LaMn2Si2 (space group I4/mmm) by HISS (remark: doubtful) → frequency of the lowest Γ-point optical mode (negative values denote imaginary frequencies) 138.0 cm-1
Sr₂La₂O₂S₃ (space group C2/m) by DFT-r2SCAN → ε(0) 12.3
YAgS₂ (space group P3̄m1) by DFT (LDA) → cell volume per atom 19.7 Å³/atom
CuPS (space group Pnma) by DFT-PBEsol (remark: without LO-TO splitting) → maximum zone-center phonon frequency (no LO-TO splitting) 471 cm-1
zirconium germanate (space group I4₁/a), under 5 GPa pressure by PET-OMAD-S (machine-learned potential) → cell volume per atom 10.2 Å³/atom; vs observed: ZrGeO4 (I41/a) at ambient pressure: volume = 10.41 Å³/atom (diffraction)
Cs₂CaI₄ (space group I4/mmm) by DFT (LDA) → conduction-band effective mass 0.32 m₀
Sc₄SnC₂Sb (space group P6̄m2) by r2SCAN+SOC → cell volume per atom 18.1 Å³/atom
lanthanum scandate (space group R3̄) by DFT-PBEsol → cell volume per atom 14.1 Å³/atom; vs observed: LaScO3 (Pnma): volume = 13.31 Å³/atom (diffraction)
NaGaTe₂ (space group P3̄m1) by PET-OMat-S (machine-learned potential) → enthalpy of formation -0.45 eV/atom
Sc₂InAl₂N₅ (space group C2/m) by DFT-r2SCAN → cell length a 10.15 angstrom, b lattice parameter 3.106 angstrom, c-axis lattice parameter 7.624 angstrom, density ρ 5.223 g/cm³, average nearest-neighbor distance 2.094 angstrom, lattice angle β of the conventional cell 119.6 deg
K2NaLiZn2S4 (space group C222) by DFT-r2SCAN → cell volume per atom 21.8 Å³/atom
Ca2La2Rh (space group P4/mmm) by DFT-PBEsol → frequency of the lowest Γ-point optical mode (negative values denote imaginary frequencies) 57.58 cm-1, phonon resistivity ρ_ph perpendicular to c at T = 300 K 64.38 micro-ohm cm, c-axis resistivity due to electron-phonon scattering at 300 K 62.94 micro-ohm cm, electron-phonon interaction constant lambda 0.489, mean free path l_e of conduction electrons at 300 K 3.761 nm
Bi₄SSeTe₄ (space group Cm) by SevenNet-0+D3(BJ) (machine-learned potential) → G_VRH 11.58 GPa, aggregate Young's modulus Y (VRH) 31.67 GPa, maximum zone-centre phonon frequency ω_max of the modelled cell 200.9 cm-1, ν (Hill average) 0.367
PtNi₂Pb (space group I4̄m2), fixed PtNi₂Ga cell by rMS-RPBEl → magnetic moment 0.00 μB per atom
CaPdZnGa (space group R3m) by DFT-r2SCAN → phonon resistivity ρ_ph perpendicular to c at T = 300 K 21.22 micro-ohm cm, c-axis resistivity due to electron-phonon scattering at 300 K 110.7 micro-ohm cm, electron-phonon interaction constant lambda 0.900, mean free path l_e of conduction electrons at 300 K 4.458 nm
γ-TaNO, biaxial ε_∥ = -1.2%, (100) plane by DFT-PBEsol → frequency of the lowest Γ-point optical mode (negative values denote imaginary frequencies) 70.88 cm-1, mean electronic dielectric constant ε_∞ 7.466, directionally averaged long-wavelength refractive index 2.732
Sr₂Ni₂Ru₂Si₃Ge (space group C2), biaxial ε_∥ = +0.75%, (001) plane by DFT-PBEsol → theoretical band gap E_g 0.00 eV
ZnSnCl₆ (space group R3̄) by DFT-HSE06 → theoretical band gap E_g 3.14 eV
ordered Cs₀.₂K₀.₈Cl (space group Immm) by DFT-r2SCAN → cell volume per atom 33.7 Å³/atom
Hf₃S₅Se (space group Cm) by HSE06+D3(BJ) → theoretical band gap E_g 1.42 eV; vs observed: Hf3S5Se (alloy, P-3m1): band gap = 1.73 eV (300 K, optical absorption edge)
LaYV₂O₈ (space group I4̄), under biaxial strain of -3% in the (100) plane, other dimensions fixed by DFT-r2SCAN → frequency of the lowest Γ-point optical mode (negative values denote imaginary frequencies) 108.8 cm-1, mean electronic dielectric constant ε_∞ 4.708, directionally averaged long-wavelength refractive index 2.170
Ba₂HfMnO₆ (space group Fm3̄m) by DFT-HSE06 (remark: not the ground state) → theoretical band gap E_g 3.14 eV
ordered AlAs₀.₂Sb₀.₈ (space group I4̄), under 1 GPa pressure by M06-HF → theoretical band gap E_g 5.51 eV
ordered CdSe₀.₃₇₅Te₀.₆₂₅ (space group P3m1) by DD-RSH-CAM → theoretical band gap E_g 1.38 eV